Simulation summary

At the rMS-RPBEl level, Mn3Pd (Pm-3m) (remark: doubtful) shows a volume per atom of 11.9 Å^3/atom.

According to DFT-r2SCAN, ZrRuPdGa (I-4m2) has a volume per atom of 15.8 Å^3/atom.

According to BEEF-vdW, Cu10InSn (C2/m) has a volume per atom of 14.0 Å^3/atom.

At the DFT-HSE06 level, MgTaRh2 (Fm-3m) shows a volume per atom of 15.1 Å^3/atom.

According to DFT-r2SCAN, MgY2Ag (P4/mmm) has a volume per atom of 25.6 Å^3/atom.

According to MACE-MPA-0 (machine-learned potential), MgCdInBi (Pmmm) (-1.6% uniaxial strain along [001]) (remark: doubtful: it relaxed to a cell whose proportions differ from the given one's by over 8%) has a volume per atom of 26.0 Å^3/atom.

According to revTPSS, HfZn3 (Pm-3m) has a volume per atom of 15.1 Å^3/atom.

At the PET-OMat-S (machine-learned potential) level, YCuOSe (P4/nmm) shows a volume per atom of 16.6 Å^3/atom.

At the DFT (LDA) level, TiRh2Li (P4/mmm) shows a volume per atom of 12.8 Å^3/atom.

At the DFT (LDA) level, CaAl2Si2-type BaCd2As2 (P-3m1) (at a pressure of 0.5 GPa) shows a volume per atom of 25.7 Å^3/atom.

When unstrained TiPt3 (Pm-3m) is measured, the volume is 14.80 Å³/atom (diffraction). At the optB86b-vdW level, L12 TiPt3 (Pm-3m) (-1% axial strain in the [111] direction) shows a volume per atom of 15.1 Å^3/atom.

According to DFT-PBEsol, SrBi2ZrO6 (R3) (at a pressure of 6 GPa) has a volume per atom of 14.6 Å^3/atom.

At the DFT-PBEsol level, Nb4MoC2N3 (P-6m2) shows a volume per atom of 10.7 Å^3/atom.

At the DFT-r2SCAN level, Li2ScF5 (Immm) (at a pressure of 6 GPa) shows a volume per atom of 11.8 Å^3/atom.

According to optPBE-vdW, Rb3LuCl6 (R-3) has a volume per atom of 34.5 Å^3/atom.

According to DFT-PBEsol, MgInAlO4 (R3m) (+1% uniaxial strain along [0001]) has a volume per atom of 11.2 Å^3/atom.

According to DFT-r2SCAN, CoPS (Pmn21) has a volume per atom of 13.5 Å^3/atom.

According to HISS, TaNbSi (Fmmm) has a volume per atom of 15.9 Å^3/atom.

At the PET-OMat-S (machine-learned potential) level, K2YSbTe4 (P2/m) shows a volume per atom of 36.5 Å^3/atom.

At the DFT-PBEsol level, PbZn2HgSe2Te2 (Cm) shows a volume per atom of 28.7 Å^3/atom.

At the DFT-r2SCAN level, Hf2CrMn3 (R-3m) (+0.75% axial strain in the [1-100] direction) (remark: doubtful) shows a volume per atom of 15.6 Å^3/atom.

According to rev-vdW-DF2, Hf2CAs (P63/mmc) has a volume per atom of 15.7 Å^3/atom.

At the DFT-r2SCAN level, AlIn3P2AsSb (P1) (-1% axial strain in the [010] direction) shows a volume per atom of 27.0 Å^3/atom.

At the DFT-HSE06 level, Cs3NaMoWO8 (P3m1) shows a volume per atom of 21.2 Å^3/atom.